Compound & Symmetry & System & Theory & Atomic volume [Å³ per atom] & experiment \\
\hline
ordered Si0.5Sn0.5 & Pmma, #51 & - & DFT-PBE & 28 & - \\
TiCoPtAl & P4mm, #99 & - & DFT-PBEsol & 14 & - \\
ThIn4C4 & I4/m, #87 & - & DFT-PBEsol & 16 & - \\
tetragonal K2SnCl6 & - & +1.5% uniaxial deformation along [001] & DFT (r2SCAN) & 28 & unstrained K2SnCl6 (P4/mnc): volume 27.61 Å³/atom (diffraction) \\
SrInGe & Pnma, #62 & - & DFT-PBEsol & 26 & - \\
PbV2P4O14 & P-1 & - & PBE+U & 13 & volume 12.33 Å³/atom (diffraction) \\
cubic perovskite SrNbO3 & Pm-3m & - & DFT-PBE & 13 & SrNbO3 (Pnma): volume 13.07 Å³/atom (diffraction) \\
Ba2TiNbO6 & P4/mmm, #123 & - & vdW-DF-cx & 13 & - \\
rutile IrO2 & - & - & DFT (r2SCAN) & 11 & volume 10.68 Å³/atom (diffraction) \\
KScAg4O4 & I-4m2, #119 & pressure: 20 GPa & SevenNet-l3i5 (machine-learned potential) & 13 & - \\
Na2La2Sn3O10 & I4/mmm, #139 & - & SevenNet-l3i5+D3(BJ) (machine-learned potential) & 14 & - \\
In2GaPAs2 & P3m1, #156 & +1% uniaxial deformation along [0001] & DFT (r2SCAN) & 26 & - \\
orthorhombic MgGeN2 & Pna21, #33 & +3% isotropic strain within the (100) plane & optB88-vdW & 13 & - \\
YSc2N3 & Immm & at 6 GPa & rev-vdW-DF2 & 12 & - \\
Al4NSb3 & P-4m2, #115 & - & DFT-PBEsol & 23 & - \\
Ga5AlAs6 & P3m1 & +2.4% biaxial strain in the (0001) plane & DFT-PBEsol & 24 & - \\
MgI2O6 & P3 & +1.6% biaxial strain in the (0001) plane & PBE+D3(BJ) & 14 & - \\
HfNi2Si2 & I4/mmm, #139 & pressure: 9 GPa & DFT-PBE & 13 & - \\
NaTl-type LiAl & - & pressure: 7.5 GPa & DFT (r2SCAN) & 14 & - \\
ordered Sn0.25Ge0.125Si0.625 & Cmm2, #35 & - & PET-OMAD-S (machine-learned potential) & 24 & - \\
Sn3Pb3C4Ge2 & P3m1, #156 & pressure: 3 GPa & rev-vdW-DF2 & 21 & - \\
Ti2C & Fd-3m & -0.8% biaxial strain in the (110) plane & GFN1-xTB (tight binding) & 13 & - \\
Ru2Co3Si10 & R-3m & - & PET-OMat-S (machine-learned potential) & 14 & - \\
ordered Sn0.5Si0.5O2 & C2, #5 & - & PET-OMat-S (machine-learned potential) & 19 & - \\